First-principles data

- KTlTeSe4 (Cm), +0.8% biaxial strain in the (001) plane: PET-OMat-S (machine-learned potential) V/N 31.6 Å^3/atom
- NiAs-type niobium monosulfide: GGA-PBEsol V/N 15.1 Å^3/atom; vs experimental value: volume 15.42 Å³/atom (diffraction)